cubic Sc-Ti-Ir compound ScTiIr₄ in #216 by PET-MAD-S 1.6 (machine-learned potential) -> speed of sound (longitudinal, polycrystalline) 4.993 km s⁻¹, aggregate shear-wave velocity VS 2.520 km s⁻¹, θD from elastic constants 332.4 K
B1 ZnSe by PET-OMat-S (machine-learned potential) -> speed of sound (longitudinal, polycrystalline) 4.445 km s⁻¹, aggregate shear-wave velocity VS 2.306 km s⁻¹, θD from elastic constants 285.6 K [measured: ZnSe (F-43m): longitudinal speed of sound 4.37 km/s, transverse speed of sound 2.46 km/s, Debye temperature 271 K (calorimetric, low-temperature heat capacity)]